Task: estimate the vdW-DF3-opt1 result for zirconium monosulfide (ZrS) in P4/nmm (uniaxially strained by -1% along [100]).
Answer: volume 18 Å³/atom
When unstrained ZrS (P4/nmm) is measured, the volume is 19.88 Å³/atom (diffraction).

Task: estimate the DFT (r2SCAN) result for La<sub>3</sub>Cu in Pnma.
Answer: volume 31 Å³/atom

Q: What does DFT-PBEsol give for NaGaCl<sub>3</sub>Br in Cm?
A: The volume is 30 Å³/atom.

Q: What does r2SCAN+rVV10 give for Cr<sub>2</sub>OSBr<sub>2</sub> in Pmmn (at 1 gigapascals)?
A: The volume is 20 Å³/atom.

Q: What does r2SCAN+rVV10 give for LaTiNO2 in I212121 (+3% biaxial strain in the (001) plane)?
A: The volume is 13 Å³/atom.

Q: What does HSE06+D3 give for O2BrF in Cc (at 3 GPa)?
A: The volume is 15 Å³/atom.

Q: What does DFT (r2SCAN) give for Hf<sub>6</sub>PdSn in P3?
A: The volume is 21 Å³/atom.

Task: estimate the DFT (r2SCAN) result for AgCuAu3Sn3 in P3m1 (+1.5% biaxial strain in the (10-10) plane).
Answer: volume 21 Å³/atom